Experimentally, InAs (F-43m) at ambient pressure has a volume of 27.79 Å³/atom (diffraction). We ran SevenNet-0 (machine-learned potential) on rock-salt InAs [Fm-3m] (at 3 GPa) and found that its average volume per atom is 22.7 Å^3/atom. When PuCo2 (Fd-3m) is measured, the volume is 14.55 Å³/atom (diffraction). When PuCo2 [No. 227] is calculated with optPBE-vdW (remark: doubtful), the average volume per atom is 13.3 Å^3/atom.